Task: estimate the PBE result for zinc-blende indium phosphide (F4̄3m, cubic).
Answer: B0 59 GPa
As measured, it has a bulk modulus of 71 GPa (cubic).

Task: estimate the PBE result for In₄PAs₃ (Cmm2, orthorhombic).
Answer: B0 51 GPa

Task: estimate the SevenNet-0 (machine-learned potential) result for NaIO₂Br₂ (Cmcm, orthorhombic) (remark: doubtful: it relaxed to a cell whose proportions differ from the given one's by over 8%).
Answer: B0 12 GPa

Task: estimate the PET-OMat-S+D3(BJ) (machine-learned potential) result for Mg₆SSe₃Te₂ (P3m1, trigonal).
Answer: B0 46 GPa

Task: estimate the PBEsol result for Ta₆GeSi (Pm3̄, cubic).
Answer: B0 209 GPa

Task: estimate the PBE result for bcc iron (Im3̄m, cubic).
Answer: B0 190 GPa
In the lab, it shows a bulk modulus of 170 GPa (293 K).

Q: What does PBE give for ZnHfO₃ (R3c, rhombohedral)?
A: The B0 is 164 GPa.

Task: estimate the MACE-MPA-0 (machine-learned potential) result for vanadium nitride (Fm3̄m, cubic).
Answer: B0 290 GPa
In experiments on VN (B1, Fm-3m), the bulk modulus is 268 GPa (film on MgO substrate).

Q: What does MACE-MPA-0 (machine-learned potential) give for Y₂BiSbO₇ (Imma, orthorhombic)?
A: The B0 is 142 GPa.

Q: What does PET-OMat-S (machine-learned potential) give for CrCo₃Si₄ (R3, rhombohedral)?
A: The B0 is 192 GPa.

Task: estimate the PBE result for LuScSi₂O₇ (C2, monoclinic).
Answer: B0 149 GPa

Task: estimate the PBEsol result for AlVO₃ (Pm3̄m, cubic).
Answer: B0 208 GPa

Q: What does r²SCAN+D3(BJ)-ATM give for sulfur (P3₁21, trigonal)?
A: The B0 is 16 GPa.
As measured, S (orthorhombic, Fddd) has a bulk modulus of 7.7 GPa.

Task: estimate the MACE-MPA-0 (machine-learned potential) result for CoPt (Pmma, orthorhombic).
Answer: B0 229 GPa

Q: What does PET-MAD-S 1.6 (machine-learned potential) give for Ga5InP6 (P3m1)?
A: The B0 is 75 GPa.

Task: estimate the PET-OMAD-S (machine-learned potential) result for Sb (Pm-3m).
Answer: B0 62 GPa
In experiments on Sb (R-3m), the bulk modulus is 38.3 GPa (measurement temperature between 1 and 300 K).

Task: estimate the SevenNet-l3i5 (machine-learned potential) result for ReFePtNi (Pmmm, orthorhombic) (remark: not the ground state; doubtful: it relaxed to a cell whose proportions differ from the given one's by over 8%).
Answer: B0 237 GPa

Task: estimate the MACE-MPA-0 (machine-learned potential) result for Pb₂TaSnO₆ (P4/mmm, tetragonal).
Answer: B0 81 GPa

Q: What does LDA give for rhombohedral KNbO3 (R3m)?
A: The B0 is 171 GPa.
In experiments on KNbO3 (Amm2), the bulk modulus is 142 GPa (high-pressure X-ray diffraction).

Q: What does MACE-MPA-0 (machine-learned potential) give for GaBP₂ (P4̄m2, tetragonal)?
A: The B0 is 96 GPa.

Task: estimate the r2SCAN result for SnGe₇ (P4̄3m, cubic).
Answer: B0 65 GPa

Task: estimate the MACE-MPA-0+D3(BJ) (machine-learned potential) result for In3GaAs2Bi2 (P-4m2) (on the lattice of In3GaAs2Sb2).
Answer: B0 63 GPa

Q: What does RPBE give for KMgSb (P4/nmm)?
A: The B0 is 20 GPa.

Task: estimate the rVV10 result for orthorhombic palladium disulfide (Pbca, orthorhombic).
Answer: B0 48 GPa